CrAu₂F₆ (space group P4₂/mnm, #136) was studied in PBE+U, where its volume equals 15.3 Å³/atom.
Within MACE-MPA-0 (machine-learned potential), Ge₃Si₃N₈ (space group P6̄, #174) is found to have a volume of 11.6 Å³/atom.
HfZr2GeO8 (space group C222) was studied in PBEsol, where its volume equals 13.2 Å³/atom.
Sb₄S₃Te₃ (space group C2/m, #12) was studied in optB88-vdW, where its volume equals 30.7 Å³/atom.
Within PBE, SrSnO₃ (strontium stannate) (space group Cmcm, #63) is found to have a volume of 13.8 Å³/atom. Measurements on SrSnO3 (Pnma) find a volume of 13.07 Å³/atom (diffraction).
Within PBEsol, In3GaN3As (space group Pm) is found to have a volume of 17.0 Å³/atom.
alpha-quartz GeO2 (space group P3121) was studied in PBEsol, where its volume equals 13.6 Å³/atom. As measured, it has a volume of 13.53 Å³/atom (diffraction).
InGaSe2 (space group R3m) (+1.5% uniaxial strain along [1-100]) was studied in LDA, where its volume equals 25.9 Å³/atom.
Within LDA, AlGaCu₃Ce (space group P2/m, #10) is found to have a volume of 15.3 Å³/atom.
Within PBE+D3, cubic cadmium(II) fluoride is found to have a volume of 13.6 Å³/atom. As measured, CdF2 (Fm-3m) has a volume of 13.03 Å³/atom (diffraction).
Within PBEsol, GePb₃ (space group P4̄m2, #115) (under an applied pressure of 1 GPa) is found to have a volume of 35.0 Å³/atom.
Within PBE+U, FeInCs₂F₆ (space group Fm3̄m, #225) is found to have a volume of 20.2 Å³/atom.
Within PBEsol, PdAuSn2 (space group P-3m1) is found to have a volume of 20.9 Å³/atom.
Li₂SbNbS₆ (space group R3, #146) was studied in SevenNet-l3i5 (machine-learned potential), where its volume equals 20.1 Å³/atom.
AlGa₃P₃As (space group Amm2, #38) (uniaxial strain ε = +1.2% along [100]) was studied in PBE, where its volume equals 21.7 Å³/atom.
WVO₅ (space group I4mm, #107) was studied in SevenNet-0 (machine-learned potential), where its volume equals 17.6 Å³/atom.